[r2SCAN+rVV10] cinnabar mercury(II) telluride (space group P3_121, No. 152): average volume per atom = 31 Å3/atom [expt.: HgTe (F-43m): volume = 33.50 Å³/atom (diffraction)]